MgHgSeTe (R3m) by DFT (PBE) → volumetric mass density 5.620 g/cm³, mean distance to the closest neighbouring atom 2.719 Å, a-axis lattice constant 4.493 Å, unit-cell edge length c 21.87 Å, ⟨d⟩ from the Mg site to its 4 NNs 2.712 Å
full-Heusler VMn₂Al by DFT (PBE) (remark: doubtful) → net spin moment 0.50 Bohr magnetons per atom [experimental value: saturation moment per atom = 0.475 μB (4.2 K, magnetisation)]
ScKH₂F₂ (R3m, no. 160) by vdW-DF-cx → volume 13.7 Å³/atom
Cs₃CoBr₅ (I4/mcm, no. 140), +2% biaxial strain in the (001) plane by DFT-LDA → net spin moment 0.33 Bohr magnetons per atom
NaLaHf₂O₆ (Pmm2, no. 25) by HSE06@PBE → calculated direct band gap 5.801 eV
CaAgCoAs₂ (I-4m2, no. 119) by r2SCAN meta-GGA (remark: doubtful: it includes the strain energy of another functional's geometry) → ΔE_f -0.38 eV per atom
W2Mo2Ru3Rh (Pm) by r2SCAN meta-GGA → shortest Mo–neighbor distance in the first coordination shell 2.719 Å, maximum first-shell Mo–neighbour separation r_max 2.764 Å
Cu₂BiGaO₄ (P-3m1, no. 164) by MACE-MPA-0 (machine-learned potential) (remark: without LO-TO splitting) → top zone-centre optical mode 628 1/cm